DFT results

tetragonal Nb1 Pd14 V1 (P4/mmm) / r2SCAN meta-GGA / maximum sphere-projected spin moment: 1.38 μB
Rb2Co3S4 (Ibam) / r2SCAN meta-GGA / maximum sphere-projected spin moment: 2.18 μB / energy difference E$_{non}$-AM − E$_{AM}$ between the most stable non-altermagnetic and altermagnetic orders: -59 meV per magnetic atom
rhombohedral Mg1 Mn1 O6 Tl2 (R3) / r2SCAN meta-GGA / maximum sphere-projected spin moment: 2.49 μB
Bi2CoSbO8 (Cmmm) / r2SCAN+U / maximum sphere-projected spin moment: 2.57 μB
SrCuUS4 (P21/m) / r2SCAN meta-GGA / maximum sphere-projected spin moment: 1.93 μB
cubic Hf1 Mn4 Sc1 (F$\bar{4}$3m) / r2SCAN meta-GGA / maximum sphere-projected spin moment: 3.08 μB / splitting between spin-up and spin-down bands averaged over the top 1 eV of filled states: 0.202 eV / average spin splitting within 1 eV above the conduction band minimum: 0.12 eV / maximal spin polarization P of the charge current: 23 % / energy difference E$_{non}$-AM − E$_{AM}$ between the most stable non-altermagnetic and altermagnetic orders: 9.2 meV per magnetic atom
Rb2GdScS4 (P-3m1) / r2SCAN+rVV10 / maximum sphere-projected spin moment: 6.96 μB
monoclinic O6 Sr2 V1 W1 (C2/m) / r2SCAN+U / maximum sphere-projected spin moment: 1.49 μB
Rb2Np3HfO12 (R-3m) / r2SCAN+U / maximum sphere-projected spin moment: 1.03 μB
beta-Cu$_{2}$V$_{2}$O$_{7}$ / r2SCAN+U / maximum sphere-projected spin moment: 0.72 μB / energy difference E$_{non}$-AM − E$_{AM}$ between the most stable non-altermagnetic and altermagnetic orders: -3.9 meV per magnetic atom [measured: Cu2V2O7 (Fdd2): ordered moment 0.84 μB (for Cu, 5 K, neutron powder diffraction)]
Na5Ce3S8 (R-3m) / r2SCAN meta-GGA / maximum sphere-projected spin moment: 0.39 μB
La5In2Si2 (Cmce) / r2SCAN meta-GGA / maximum sphere-projected spin moment: 0.30 μB / energy difference E$_{non}$-AM − E$_{AM}$ between the most stable non-altermagnetic and altermagnetic orders: -26 meV per magnetic atom
TlPuO4 (P21/c) / r2SCAN+U / maximum sphere-projected spin moment: 1.00 μB / splitting between spin-up and spin-down bands averaged over the top 1 eV of filled states: 0.032 eV / average spin splitting within 1 eV above the conduction band minimum: 0.024 eV / energy difference E$_{non}$-AM − E$_{AM}$ between the most stable non-altermagnetic and altermagnetic orders: -0.2 meV per magnetic atom
triclinic F8 O1 W2 (P1) / r2SCAN+U+rVV10 / maximum sphere-projected spin moment: 0.34 μB
CoZn2Ga (Pmmn) / r2SCAN meta-GGA / maximum sphere-projected spin moment: 0.68 μB
monoclinic B4 Cr3 Mo2 (P2$_{1}$/c) / r2SCAN meta-GGA / maximum sphere-projected spin moment: 0.81 μB / energy difference E$_{non}$-AM − E$_{AM}$ between the most stable non-altermagnetic and altermagnetic orders: -1.8 meV per magnetic atom